Simulation summary

compound	space group	case	method	atomic volume [Å³ per atom]	experimental value
Cs<sub>3</sub>AuGe<sub>4</sub>	Pmmn, #59	+1.2% (001) biaxial strain	r²SCAN	38	unstrained Cs3AuGe4 (Pmmn): volume = 35.69 Å³/atom (diffraction)